First-principles data

With r²SCAN+D3(BJ)-ATM, we obtain for RbCdAsF6 (#149) a calculated smallest direct gap of 4.658 eV.

Calculations on Ag2SbAlS4 (#82) with GGA-PBEsol yield a mean electron effective mass of 0.69 m_e.

With GGA-PBEsol, we obtain for CdZn2O3 (#44) a lowest optical phonon at the zone centre (negative if imaginary) of 75.38 cm⁻¹.

Calculations on Ti2Sn (P63/mmc) with MACE-MPA-0 (machine-learned potential) yield a volume of 18 Å³/atom. As measured, it has a volume of 17.81 Å³/atom (diffraction).

With GGA-PBEsol, we obtain for In7Sb2 (P-31m) (remark: doubtful) a density of states within about 0.2 eV of the Fermi level of 0.458 states/eV per atom.

Calculations on FrScSe2 (#194) with HSE (remark: without LO-TO splitting) yield a highest zone-center phonon frequency of 290 cm-1.

Calculations on rock-salt HfN (Fm-3m) (+1.6% uniaxial strain along [111]) with GGA-PBEsol yield a phonon-limited resistivity at 300 K of 11 μΩ cm. As measured, unstrained HfN (cubic, Fm-3m) has a resistivity of 33 μΩ cm (298 K).

Calculations on MoPt2Ni2 (#12) with SevenNet-0 (machine-learned potential) (remark: doubtful: it relaxed to a cell whose proportions differ from the given one's by over 8%) yield a lowest optical phonon at the zone centre (negative if imaginary) of 94.85 cm⁻¹.

With vdW-DF-cx, we obtain for InBiCl6 (#149) a mean electron effective mass of 0.98 m_e.

Calculations on W4SeTe7 (#8) (uniaxial strain ε = -0.8% along [001]) with rVV10 yield an energy relative to the unstrained cell of 0.625 meV/atom and a uniaxial stress, positive in tension of -0.968 GPa.

With HSE, we obtain for Li2Nb2Se3S (#156) (uniaxial strain ε = -1.5% along [11-20]) a mean transverse strain of 0.333 %.

Calculations on 1T-platinum disulfide with vdW-DF3-opt2 (remark: doubtful: it relaxed to a cell whose proportions differ from the given one's by over 8%) yield a volume of 18 Å³/atom. As measured, it has a volume of 18.26 Å³/atom (diffraction).

With HSE12s, we obtain for CuSn2GaO4 (#12) (under uniaxial strain of +3% in the [001] direction, other dimensions fixed) a calculated smallest direct gap of 2.532 eV, an energy relative to the unstrained cell of 7.720 meV/atom and a uniaxial stress, positive in tension of 5.587 GPa.

With GAM, we obtain for WNi2 (#71) a volume of 12 Å³/atom.

With GW (G₀W₀@HSE06), we obtain for K2CaMgP2 (#115) a calculated band gap of 2.6 eV.

Calculations on rhenium diboride (#166) with HSE yield a lowest optical phonon at the zone centre (negative if imaginary) of 93.65 cm⁻¹.